Simulation summary

HSE06 hybrid DFT run on Sr2MnO2F2 [I4/mmm] (remark: not the ground state; doubtful: the run may have ended in a false, metastable or unconverged electronic or spin state) finished: largest spin moment on one atom = 2.729 μB
MACE-MPA-0 (machine-learned potential) run on InAl4N3As2 [R3m], on the lattice of InGa4N3As2 finished: lowest optical phonon at the zone centre (negative if imaginary) = 48.29 cm⁻¹
r2SCAN meta-GGA run on CaZnSi [P4/nmm] (remark: doubtful) finished: resistivity from phonons at 300 K (along c) = 515.2 μΩ cm
BEEF-vdW run on Ta2PtPd [Cmmm], +1.5% biaxial strain in the (001) plane, other dimensions held finished: lowest optical phonon at the zone centre (negative if imaginary) = 53.99 cm⁻¹
evGW0@r²SCAN run on KAu2PSe4 [I222] finished: computed smallest direct gap = 2.671 eV
DFT (PBEsol) run on MgGaAlSe2Te2 [C2] (remark: without LO-TO splitting) finished: highest zone-center phonon = 352 cm-1
DFT-LDA run on VNi2Si3 [P-4m2] finished: density of states within about 0.2 eV of the Fermi level = 0.709 states/eV per atom
PET-OMat-S (machine-learned potential) run on NaO3 [P21], -1% uniaxial strain along [001] (remark: without LO-TO splitting) finished: highest zone-center phonon = 1053 cm-1
HSE06 hybrid DFT run on Cd3S2Te [Imm2] finished: computed smallest direct gap = 1.410 eV
MN12-SX run on Ba3GeS4O [R3m] finished: computed smallest direct gap = 3.213 eV [observed: Ba3GeS4O (orthorhombic antiperovskite-type, Pca21): band gap 3.63 eV (powder, diffuse reflectance spectroscopy)]
DFT-LDA run on Co2PtNiSi2 [P-4m2] finished: density of states within about 0.4 eV of the Fermi level = 0.639 states/eV per atom
SevenNet-0 (machine-learned potential) run on CoPt3O6 [Cmmm], at 8 GPa (remark: not the ground state; without LO-TO splitting) finished: highest zone-center phonon = 719 cm-1